Ag2I4Zn [No. 31] by r2SCAN+rVV10 -> electron effective mass 0.26 m_e
AgAuSe [No. 69] by HSE -> calculated band gap 1.9 eV
chalcopyrite As2SiZn, carriers: both by a calculation of masses (PBEsol's bands fitted to HSE06's, with spin-orbit coupling) -> complexity factor of the holes in HSE06 0.90, assured complexity factor of the holes in HSE06 0.9, least vertical distance from the holes' band to the next, near its edge, in HSE06 0.05 eV
InOPr3 [No. 221] by PBEsol, at 300 K with vibrations -> volume at 300 K with vibrations by PBEsol 24.70 Å³ per atom [measured: volume = 24.73 Å³/atom (120 K, diffraction)]